Computed values

compound  symmetry  case  theory  remark  cell volume per atom [Å³/atom]  experimental value
NbLa3O7  Cmcm  -  MACE-MPA-0 (machine-learned potential)  -  15.2  volume = 15.01 Å³/atom (diffraction)
MoReS2Se2  P-6m2  +0.75% uniaxial strain along [11-20]  PBE+D3(BJ)  -  18.0  -
NaLiCl2  Amm2  -  PET-OMAD-S (machine-learned potential)  -  20.4  -
Pt2TeSe3  P2/m  -1% biaxial strain in the (001) plane  PBE+D3(BJ)  doubtful: it relaxed to a cell whose proportions differ from the given one's by over 8%  20.8  -